Li3Si (P2/m) | GGA-PBE | volume per atom 14.5 A^3/atom
NaGeCl3 (P212121) | r2SCAN+rVV10 | volume per atom 25.0 A^3/atom
V2ReO6Cl2 (P-3m1) | r2SCAN+rVV10 | volume per atom 15.9 A^3/atom
monoclinic perovskite bismuth manganite (C2/c) | GGA-PBE | volume per atom 12.5 A^3/atom
Rb2Sn2O3 (I213) | GGA-PBE | volume per atom 24.5 A^3/atom [expt.: Rb2Sn2O3 (R-3m): volume = 23.07 Å³/atom (diffraction)]
InVCl3 (Imma) | r2SCAN+U+rVV10 | volume per atom 23.9 A^3/atom
K2PtO2 (Immm) | r2SCAN+rVV10 | volume per atom 16.8 A^3/atom
Ba2MgMoO6 (P-3m1) | r2SCAN+U | volume per atom 14.8 A^3/atom
CaCd2P2 (P-3m1) | r2SCAN+rVV10 | volume per atom 22.1 A^3/atom [expt.: volume = 22.28 Å³/atom (diffraction)]
K2NaAlH5 (Cm) | r²SCAN | volume per atom 14.8 A^3/atom
SmBiPo (P4/nmm) | r2SCAN+rVV10 | volume per atom 33.3 A^3/atom
AuCdSn3 (R3m) | r²SCAN | volume per atom 28.6 A^3/atom